Simulation summary

MgB4ON4 [P3m1]; DFT (r2SCAN); mean atomic volume: 6.5 Å^3/atom
MnO$_{4}$Si [I4$_{1}$md]; hybrid DFT (HSE06); max. atomic moment: 2.53 μB; magnetization: 0.00 T; E(lowest non-FM order) − E(FM): -14 meV per magnetic atom
manganese scandium tungsten oxide Mn$_{2}$ScWO$_{6}$ [P1]; r2SCAN+U; G: 72 GPa; E: 191 GPa
manganese zinc antimonide Mn$_{2}$Zn$_{3}$Sb$_{4}$ [P3m1]; r2SCAN+rVV10; volumetric mass density: 6.70 g/cc; ΔE vs. competing phases: 90 meV/atom; cohesive energy per atom: 2.62 eV/atom; D(E$_{F}$): 0.33 per eV per atom
potassium indium aluminum selenide KIn$_{3}$Al$_{4}$Se$_{8}$ [P1]; r2SCAN+rVV10 (remark: the crystal is unstable); ΔE for loss of solid elemental Se: 1.57 eV per Se atom
(10$\bar{1}$1) Ba$_{2}$KNb$_{2}$O$_{9}$Ru surface [P6$_{3}$/mmc]; DFT (r2SCAN) (remark: perhaps lowered by a distortion); surface energy σ: 1.31 J m-2
Mn-Pd-Be compound MnPdBe [P4/mmm]; DFT (r2SCAN); volumetric mass density: 7.66 g/cc; ΔE vs. competing phases: 104 meV/atom; cohesive energy per atom: 4.06 eV/atom; D(E$_{F}$): 0.31 per eV per atom
Ag3RhHfO5 [P-1]; DFT (r2SCAN); mean atomic volume: 14.0 Å^3/atom
As$_{3}$CoCuMgZn$_{2}$ [P$\bar{3}$m1]; r2SCAN+rVV10; net magnetic moment μ: 0.00 Bohr magnetons per atom
zinc titanium telluride Zn$_{2}$TiTe$_{4}$ [P4/mmm]; r2SCAN+rVV10; volumetric mass density: 6.27 g/cc; ΔE vs. competing phases: 344 meV/atom; cohesive energy per atom: 2.93 eV/atom; D(E$_{F}$): 0.48 per eV per atom
tin vanadium oxide Sn$_{3}$VO$_{5}$ [Pmmn]; r2SCAN+U+rVV10; mean atomic volume: 14.8 Å^3/atom
iron oxide FeO [C2/c]; r2SCAN+U; max. atomic moment: 3.40 μB; magnetization: 0.00 T; E(lowest non-FM order) − E(FM): -53 meV per magnetic atom; vs measured: FeO (Fm-3m): ordered moment = 4.03 μB (for Fe, for the composition Fe₀.₉₉O, at 8 K, by neutron diffraction, on a powder)
Hf-Co-Pd compound Hf$_{4}$CoPd$_{11}$ [C2/m]; DFT (r2SCAN); volumetric mass density: 12.94 g/cc; ΔE vs. competing phases: 39 meV/atom; cohesive energy per atom: 5.49 eV/atom; D(E$_{F}$): 0.25 per eV per atom
praseodymium cobalt tin hydride PrCoSnH$_{2}$ [P6$_{3}$/mmc]; DFT (r2SCAN) (remark: 4f moments left out; the magnetic order is undecided); max. atomic moment: 0.65 μB; magnetization: 0.00 T; Fermi-level spin polarization magnitude: 0.00 %; E(lowest non-FM order) − E(FM): -5 meV per magnetic atom
magnesium molybdenum oxide MgMoO$_{4}$ [F$\bar{4}$3m]; hybrid DFT (HSE06); calculated smallest valence-to-conduction band separation at the same k-point: 6.14 eV; vs measured: MgMoO4 (C2/m): band gap = 4.97 eV (single crystal, optical absorption edge)
CuGe$_{2}$In$_{2}$N$_{5}$ [Pbcn]; DFT (r2SCAN); mean atomic volume: 13.5 Å^3/atom
sodium molybdenum nitride Na$_{3}$MoN$_{3}$ [C2/m], (110) facet; DFT (r2SCAN); surface energy σ: 0.59 J m-2
cristobalite-type NOP [I2$_{1}$2$_{1}$2$_{1}$]; diffusion Monte Carlo on cohesion (with LDA's fixed nodes, against r2SCAN); DMC correction to E$_{coh}$: -0.04 eV/atom
B$_{2}$MgO$_{6}$Zr [R$\bar{3}$]; r2SCAN, harmonic; lowest zone-center optical phonon frequency from r2SCAN (imaginary modes shown as negative): 174 cm⁻¹; maximum Γ-point phonon frequency ω$_{max}$ (r²SCAN, no non-analytic term correction): 1236 cm⁻¹; minimum r2SCAN phonon frequency at cell-doubling zone-boundary points (negative if imaginary): 103 cm⁻¹; most negative vibrational frequency with the r2SCAN meta-GGA (0 if all frequencies are real): 0 cm⁻¹; max. phonon freq. (r2SCAN): 1396 cm⁻¹; average phonon frequency (r2SCAN): 537 cm⁻¹
Ti2Ni4P3 [Pm]; r2SCAN+rVV10; calculated E$_{g}$: 0.00 eV
AlSeF7 [P1], no spin; DFT (r2SCAN); calculated smallest valence-to-conduction band separation at the same k-point: 5.77 eV
Fe-Co-Al compound Fe$_{3}$CoAl$_{4}$ [P4/mmm], double counting: fixed, bands: pbesol, kelvin: 600; PBEsol+DMFT at 600 K with a fixed double counting, paramagnetic; DMFT spectral gap in the paramagnetic state: 0.0 eV; mass enhancement m*/m from DFT+DMFT: 3.41; Sommerfeld coefficient γ per formula unit from DMFT: 83.9 mJ/(mol K²); largest long-lived local moment along one axis in paramagnetic DMFT: 1.30 μB; largest equal-time local moment along one axis in DMFT: 2.00 μB
Cl$_{12}$CsGa$_{3}$Te$_{8}$ [Pm]; r2SCAN+rVV10; volumetric mass density: 3.57 g/cc; ΔE vs. competing phases: 30 meV/atom; cohesive energy per atom: 2.89 eV/atom
Th2Fe9Si [P3m1], (11-20) surface; DFT (r2SCAN); surface energy σ: 1.97 J m-2
copper ruthenium oxide Cu$_{2}$Ru$_{2}$O$_{5}$ [C2/m]; DFT (r2SCAN); mean atomic volume: 12.3 Å^3/atom
silver copper fluoride Ag$_{4}$Cu$_{3}$F$_{10}$ [Immm]; r2SCAN+U; volumetric mass density: 6.10 g/cc; ΔE vs. competing phases: 51 meV/atom
indium niobium fluoride InNbF$_{8}$ [I4/m]; r2SCAN+rVV10; mean atomic volume: 22.4 Å^3/atom
BiScO2 [P-1]; r2SCAN+rVV10; volumetric mass density: 7.18 g/cc; ΔE vs. competing phases: 89 meV/atom; cohesive energy per atom: 5.75 eV/atom; D(E$_{F}$): 0.06 per eV per atom
Hf2MoO5 [P-1]; DFT (r2SCAN); net magnetic moment μ: 0.00 Bohr magnetons per atom
AlPO4 [Pna21]; r2SCAN+rVV10; volumetric mass density: 2.05 g/cc; ΔE vs. competing phases: 37 meV/atom; cohesive energy per atom: 5.97 eV/atom; vs measured: AlPO4 (trigonal, P3121): density = 2.56 g/cm³ (single crystal, 298 K)
ORhSe [P$\bar{3}$]; r2SCAN+rVV10; ΔE$_{f}$: -0.58 eV/atom
SiAs2Se7 [P1]; r2SCAN+rVV10; calculated E$_{g}$: 1.39 eV